crystal & symmetry & case & experiment & method & remark & ionization potential [eV] \\
\hline
LaGdO$_{3}$ & #156 & (11$\bar{2}$0) face, slab thickness = 5.7 Å & - & GGA-PBEsol & - & 3.7 \\
zinc-blende CdTe & - & (110) face, slab thickness = 11.3 Å & ionisation energy = 5.78 eV ((110) face) & revPBE+D3 & - & 5.1 \\
InCuSSe & #160 & (11$\bar{2}$0) face, slab thickness = 8.0 Å & - & GGA-PBE & - & 4.8 \\
ordered KBr$_{0.5}$I$_{0.5}$ & #123 & (110) face, slab thickness = 8.9 Å & - & PBE+rVV10L & - & 5.2 \\
beta-SiC & - & (110) face, slab thickness 13.9 Å, H-passivated & - & PBE+D3(BJ) & - & 5.1 \\
Ga$_{2}$AlIn$_{3}$S$_{3}$Se$_{3}$ & #8 & atomically thin sheet, 3L & - & PBEsol+D3 & doubtful & 4.9 \\
cubic GaP & - & (110) face, slab thickness = 13.5 Å & ionisation energy = 6.01 eV ((110) face) & PBE+D3(BJ) & - & 5.3 \\
2H-WTe$_{2}$ & - & atomically thin sheet, 3L & - & HSEsol & - & 5.0 \\
BiSbSe$_{3}$ & - & atomically thin sheet & - & PBEsol+D3(BJ) & - & 5.7 \\
cubic AlAs & - & (110) face, slab thickness = 8.1 Å & AlAs (F-43m): ionisation energy = 6 eV & r²SCAN & - & 5.7 \\
Sb$_{2}$Se$_{2}$Te & #160 & atomically thin sheet, 3L & - & DFT-LDA & doubtful & 4.7 \\
GeSiN$_{2}$O & #8 & (010) face, slab thickness = 4.5 Å & - & r²SCAN & - & 6.5 \\
AlIn$_{2}$Sc$_{3}$N$_{6}$ & #12 & (100) face, slab thickness = 6.8 Å & - & GGA-PBE & - & 3.8 \\
rock-salt CsCl & #225 & (110) face, slab thickness = 7.5 Å & CsCl (Pm-3m): ionisation energy = 7.71 eV (photoelectric threshold) & GGA-PBE & - & 5.3 \\
ordered Cd$_{0.5}$Hg$_{0.5}$S & #31 & (100) face, slab thickness = 6.2 Å & - & GGA-PBEsol & - & 5.9 \\
Al$_{2}$GaPAs$_{2}$ & #119 & (100) face, slab thickness = 8.0 Å & - & rSCAN & - & 5.6 \\